{"compound": "ZnAl2Se4", "system": "sheet, on the lattice of ZnAl2S4", "method": "MACE-MPA-0 (machine-learned potential)", "lowest optical phonon at the zone centre (negative if imaginary) [cm⁻¹]": 24.74}
{"compound": "ordered In0.4Ga0.6P", "space_group": "R3m, rhombohedral", "method": "GFN1-xTB (tight binding)", "volume [Å³ per atom]": 23.7}
{"compound": "delafossite CuInO2", "space_group": "R-3m", "system": "+1% biaxial strain in the (10-10) plane", "method": "r2SCAN", "electron effective mass [electron masses]": 0.48}
{"compound": "cubic perovskite KCdF3", "method": "PBE", "density [g/cm³]": 3.887, "mean distance to the nearest neighbour [Å]": 2.418, "lattice constant a [Å]": 4.466, "mean distance from the Cd site to its 6 nearest neighbours [Å]": 2.233}
{"compound": "ZrO2", "space_group": "P42/nmc, tetragonal", "system": "+1% uniaxial strain along [110]", "method": "LDA", "volume [Å³ per atom]": 10.8, "experiment": "unstrained ZrO2 (P42/nmc): volume 11.13 Å³/atom (diffraction)"}
{"compound": "NaMnNbO4", "space_group": "P4322, tetragonal", "method": "r2SCAN", "largest spin moment on one atom [μB]": 4.480}
{"compound": "PbCaH4", "space_group": "Pmn21, orthorhombic", "method": "PBE", "density [g/cm³]": 5.282, "mean distance to the nearest neighbour [Å]": 2.305, "lattice constant a [Å]": 3.653, "lattice constant b [Å]": 5.995, "lattice constant c [Å]": 7.215, "mean distance from the Pb site to its 9 nearest neighbours [Å]": 2.561}
{"compound": "ordered MoS0.5Se1.5", "space_group": "P-3m1, trigonal", "system": "P-3m1 order with 20% unlike pairs", "method": "LDA", "remark": "doubtful: it includes the strain energy of another functional's geometry", "energy relative to the P3m1 order [meV/atom]": 1.004}
{"compound": "Zn2GaIn3O8", "space_group": "R-3m", "method": "HSE06@PBE", "theoretical band gap [eV]": 2.99}
{"compound": "Mg2CdZnS4", "space_group": "I-42m, tetragonal", "system": "+1.2% biaxial strain in the (001) plane", "method": "LDA", "volume [Å³ per atom]": 22.0}
{"compound": "SiPb", "space_group": "I-4m2", "method": "PBEsol", "formation energy [eV per atom]": 0.50}
{"compound": "ordered Ge0.125Si0.875", "space_group": "R3m, rhombohedral", "method": "r2SCAN", "remark": "without LO-TO splitting", "highest zone-center phonon [cm⁻¹]": 510}
{"compound": "Ta2Nb2Si3Ge", "space_group": "Pm, monoclinic", "system": "-1.5% biaxial strain in the (001) plane", "method": "PBEsol", "density of states within about 0.2 eV of the Fermi level [states/eV per atom]": 0.363, "energy relative to the unstrained cell [meV/atom]": 4.401, "mean in-plane stress, positive in tension [GPa]": -3.071}
{"compound": "TaW3S8", "space_group": "Pmm2, orthorhombic", "method": "GFN1-xTB (tight binding)", "bulk modulus [GPa]": 63}
{"compound": "Ba2HfZrO6", "space_group": "Fm-3m, cubic", "system": "-0.5% biaxial strain in the (001) plane", "method": "PET-OMat-S (machine-learned potential)", "volume [Å³ per atom]": 14.9}
{"compound": "B3N2P", "space_group": "Imm2, orthorhombic", "system": "+1.5% shear strain between [001] and [100]", "method": "HSE06@PBE", "theoretical smallest direct gap [eV]": 1.663}